PrMn2Si2 (I4/mmm): theory against experiment

Density: expt.: 5.94 g/cm³ (ThCr2Si2 type, powder, 293 K, from lattice constants, neutron diffraction) | calculated: r2SCAN 5.65 g/cm³; PBEsol 6.58 g/cm³; PBE 6.08 g/cm³
Lattice constant c: expt.: 10.559 Å (ThCr2Si2 type, powder, X-ray diffraction); 10.557 Å (X-ray diffraction) | calculated: PBEsol 10.2 Å
Lattice constant a: expt.: 4.02 Å (diffraction) | calculated: PBEsol 3.897 Å
Volume: expt.: 17.05 Å³/atom (diffraction); 17.04 Å³/atom (diffraction) | calculated: r2SCAN 18.05 Å³/atom; PBEsol 15.49 Å³/atom; MACE-MPA-0 (machine-learned potential) 16.97 Å³/atom; PBE 16.76 Å³/atom